First-principles data

compound, symmetry, case, functional, calculated smallest direct gap [eV], experimental value
Li2Se, Fm-3m, on the lattice of Li2S, GW (G0W0 from PBE), 5.837, -
ZnTe (zinc telluride), F-43m, (111) plane strained biaxially by +1%, GW (G0W0 from PBEsol), 2.080, "unstrained ZnTe (cubic, F-43m): band gap = 2.26 eV (300 K)"
Li2O (lithium oxide), Fm-3m, -, GW (G0W0 from PBE), 7.894, -
GaAl2P2As, Cm, -, HSE06@PBE, 2.376, -
zinc blende gallium arsenide, -, -, PBE, 0.148, "band gap = 1.42 eV (zincblende, 300 K, spectroscopic ellipsometry)"
cubic mercuric fluoride, -, uniaxial strain ε = -2.4% along [111], HSE06@PBE, 2.845, -
ZnGeN2 (zinc germanium nitride), R-3m, (0001) plane strained biaxially by -2.4%, HSE06@PBE, 2.459, unstrained ZnGeN2 (Pna21): band gap = 3.42 eV (powder)
ScAlN2, P3m1, +2.4% biaxial strain in the (0001) plane, r2SCAN, 3.436, -
CsLaS2, R-3m, -, vdW-DF-C09, 2.465, -
cubic zinc selenide, -, at 2 gigapascals, GW (G0W0 from PBEsol), 2.478, "ZnSe (zincblende, F-43m) at ambient pressure: band gap = 2.82 eV (direct)"
CaF2 (calcium fluoride), Fm-3m, (001) plane strained biaxially by -3%, HSE06, 9.860, unstrained CaF2 (Fm-3m): smallest direct gap = 12.1 eV (far-UV reflectance)
RbN3 (rubidium azide), P4/mmm, "+3% equibiaxial strain in (100), other strain components zero", PBEsol0, 5.566, -
LiC, Immm, "+1.6% biaxial strain in the (001) plane, other dimensions held", PBEsol, 3.546, -
TiPtSi, F-43m, -, PBEsol, 1.736, -
LiBaBi, P63/mmc, -, GW (G0W0 from PBE), 1.046, -
rhombohedral lanthanum oxyfluoride, R-3m, -, PBE, 4.298, -
K2Te (potassium telluride), Fm-3m, -, HSE06, 2.976, -
GaAl2As3, I-4m2, -, RPBE, 1.377, -
calcite-type zinc carbonate, -, -, PBE+D4, 4.653, -
SrGaSiH, P3m1, (0001) plane strained biaxially by +3.6%, HSE06@PBE, 0.983, -
ordered In0.5Al0.5N, R3m, "+1.6% equibiaxial strain in (0001), other strain components zero", PBE, 0.819, "In0.5Al0.5N (alloy, wurtzite, P63mc): optical gap = 2.56 eV (film, sputtered on sapphire, degenerate n-type 10^20-10^21 cm-3, Burstein-Moss shifted)"
LiAsF6 (lithium hexafluoroarsenate), R-3, -, GW (G0W0 from PBEsol), 10.30, -
rutile tin dioxide, P42/mnm, (001) plane strained biaxially by -4.5%, GW (G0W0 from PBE), 2.841, unstrained SnO2 (P42/mnm): band gap = 3.64 eV
wurtzite GaN, P63mc, -2.25% biaxial strain in the (0001) plane, GW (G0W0 from PBEsol), 3.273, "unstrained GaN (wurtzite, P63mc): band gap = 3.4 eV (optical)"